r²SCAN run on Zn in Fm-3m finished: mean atomic volume = 14.3 Å^3/atom; vs experiment: Zn (P63/mmc): volume 15.21 Å³/atom (diffraction)